orthorhombic ordered Ga0.75Al0.25P0.5As0.5 (#38), uniaxially strained by +1.2% along [010] by GGA-PBE => computed band gap 1.0 eV
monoclinic ordered Ge0.25Si0.75O2 (#10), +1% (001) biaxial strain by GGA-PBEsol => computed band gap 3.3 eV
Hf3 Se4 Sn1 Te4, freestanding sheet by HSE => computed band gap 0.0 eV
triclinic ordered KLi4Ta0.5Nb0.5O5 (#1) by r²SCAN => computed band gap 4.5 eV
wurtzite BeTe, -2.25% equibiaxial strain in (0001), other strain components zero by GW (G₀W₀@PBEsol) (remark: doubtful: the step to a band edge, which was taken from another method's bands, may not hold here) => computed band gap 2.6 eV [experiment: unstrained BeTe (zincblende, F-43m): band gap 2.7 eV]
sphalerite ZnSe by PBE0 => computed band gap 2.8 eV [experiment: band gap 2.82 eV (zincblende, 0 K)]
orthorhombic Al2 B2 N3 Sb1 (#38), at 4 GPa by DFT-LDA => computed band gap 0.0 eV
tetragonal Li2 Nb1 O7 Sr1 Ta1 (#107), under uniaxial strain of -3% in the [001] direction, other dimensions fixed by GGA-PBEsol => computed band gap 1.6 eV
WS2, sheet by HSE06@PBE => computed band gap 2.3 eV
rhombohedral Sb1 Sc1 Se2 Te1 (#160), uniaxially strained by +2.25% along [1-100] by HSEsol => computed band gap 0.7 eV
Hf2ZrTiO8 (I-42m) by DFT-LDA => computed band gap 3.3 eV
anatase-type ZrO2, lattice fixed to that of SnO2 by GGA-PBE => computed band gap 3.9 eV [experiment: unstrained ZrO2 (phase not stated): band gap 5.8 eV]